We ran r2SCAN on Ti2(SO4)(OH)6 (space group C2/c) and found that its V/N is 10.5 Å³/atom. When Hf11Sn2N10 (space group P63/mmc) is calculated with r2SCAN, the V/N is 13.1 Å³/atom. When LiV6O7 (space group C2/m) is calculated with r2SCAN, the V/N is 9.5 Å³/atom. When Sc7ZrV7O29(CO3) (space group Cm) is calculated with HSE06, the V/N is 11.6 Å³/atom. We ran r2SCAN on spinel CuNi2S4 and found that its V/N is 15.5 Å³/atom. We ran r2SCAN on Cs2Th2O5 (space group C2/m) and found that its V/N is 22.0 Å³/atom. When RbK2PrV2O8 (space group C2/c) is calculated with r2SCAN, the V/N is 17.6 Å³/atom. When Ba7Sn9O24 (space group R3m) is calculated with r2SCAN, the V/N is 14.1 Å³/atom. We ran HSE06 on Bi2MoO6 (space group Aea2) and found that its V/N is 14.3 Å³/atom. As measured, Bi2MoO6 (Pca21) has a volume of 13.64 Å³/atom (diffraction). We ran r2SCAN on CaAlCrO4 (space group P-1) and found that its V/N is 10.8 Å³/atom. We ran r2SCAN on Ta29AsN50 (space group Cm) and found that its V/N is 12.8 Å³/atom. When Ta3Ga (space group P4/nmm) is calculated with r2SCAN, the V/N is 17.5 Å³/atom. We ran PBEsol on RbSc8Cl8 (space group R-3m) and found that its V/N is 26.2 Å³/atom. When Be2SiCN4 (space group Pc) is calculated with HSE06, the V/N is 7.2 Å³/atom. We ran r2SCAN on Mg2Pd6Be (space group Fm-3m) and found that its V/N is 14.9 Å³/atom. When N2S4O2 (space group P-1) is calculated with r²SCAN+rVV10, the V/N is 18.1 Å³/atom.